Simulation summary

DFT-r2SCAN run on tetragonal Ga4Au3K (P4/mmm, #123) finished: mean atomic volume = 21.2 Å³ per atom
DFT-r2SCAN run on antiperovskite InLa3N (Pm-3m, #221) finished: mean atomic volume = 27.2 Å³ per atom; vs observed: volume 26.96 Å³/atom (diffraction)
DFT-r2SCAN run on monoclinic SiTeO4 (P21/m, #11) finished: mean atomic volume = 13.9 Å³ per atom
r2SCAN+rVV10 run on GaTi4Se8Cl3 (P3m1) finished: mean atomic volume = 25.2 Å³ per atom